* dititanium carbide [#164]: DFT (r2SCAN) average volume per atom 13.3 Å³/atom
* BaAu2BP [#107]: SevenNet-l3i5 (machine-learned potential) (remark: doubtful: it relaxed to a cell whose proportions differ from the given one's by over 8%; without LO-TO splitting) highest phonon wavenumber at q = 0 (without LO–TO splitting) 675 cm⁻¹
* ZrTe2S6 [#12]: vdW-DF2 ΔEf -0.57 eV per atom
* Na2CdSnCl6 [#146]: PET-MAD-S 1.6 (machine-learned potential) lowest optical-branch frequency at the BZ center (negative for an imaginary mode) 68.14 cm⁻¹
* RbAsS2 [#9], -1% biaxial strain in the (010) plane: M06-SX calculated smallest valence-to-conduction band gap at the same k-point 3.090 eV
* InGa4P5 [#119]: GW (G0W0 from r²SCAN) calculated smallest valence-to-conduction band gap at the same k-point 2.250 eV
* silicon carbide [#156], +3% biaxial strain in the (11-20) plane: PET-OMAD-S (machine-learned potential) E_strain 29.42 meV/atom, average of the two in-plane principal stresses (tension taken as positive) 14.51 GPa
* Mg3ZnSe4 [#38]: DFT (PBEsol) average volume per atom 26.3 Å³/atom
* LuScGa4S8 [#12]: DFT (LDA) calculated bandgap energy 0.00 eV
* AlGa2P2Sb [#8]: GW (G0W0 from HSE06) calculated bandgap energy 1.72 eV
* ZnInSn [P4/nmm]: DFT (PBEsol) (remark: doubtful: the k-mesh, or the interpolation on it, may be too coarse) unit-cell edge length a 4.424 Å, cell parameter along the c axis 7.211 Å
* SrCuBiS3 [Cmcm]: DFT (PBEsol) (remark: doubtful) electron effective mass 0.39 m_0
* bismuth antimonate [#88]: DFT (r2SCAN) ΔEf -1.39 eV per atom
* SnGeSi8C2 [#8]: WC N(E) within ~0.4 eV of EF 0.169 states/eV per atom
* Au2SbTe [#187], on the lattice of Cu2SbTe: DFT (PBEsol) c-axis resistivity–mean free path product 9.142 10⁻¹⁶ Ω m²
* Sc3SiC [#221]: BEEF-vdW lowest optical-branch frequency at the BZ center (negative for an imaginary mode) 174.0 cm⁻¹
* scheelite lanthanum niobate: MACE-MPA-0 (machine-learned potential) average volume per atom 14.5 Å³/atom; vs measured: LaNbO4 (C2/c): volume = 13.95 Å³/atom (diffraction)
* TaNbCSn [#164]: hybrid DFT (HSE06) (remark: doubtful: it includes the strain energy of another functional's geometry) ΔEf -0.50 eV per atom
* MgIn3 [#221]: PET-OMAD-S (machine-learned potential) (remark: without LO-TO splitting) highest phonon wavenumber at q = 0 (without LO–TO splitting) 156 cm⁻¹
* Mg2ZnO3 [#139]: AM05 average volume per atom 9.6 Å³/atom
* Hf5InPt4 [C2/m]: DFT (r2SCAN) average volume per atom 21.1 Å³/atom
* V2In [I4/mmm]: DFT (LDA) N(E) within ~0.2 eV of EF 0.694 states/eV per atom, average Fermi velocity 3.515 10⁵ m/s
* AlRhNiZn [Imm2]: DFT (PBEsol) N(E) within ~0.4 eV of EF 0.415 states/eV per atom, highest Γ-point phonon frequency of the simulation cell 321.0 cm⁻¹
* Sc6Sn2N [#164]: hybrid DFT (HSE06) N(E) within ~0.2 eV of EF 0.957 states/eV per atom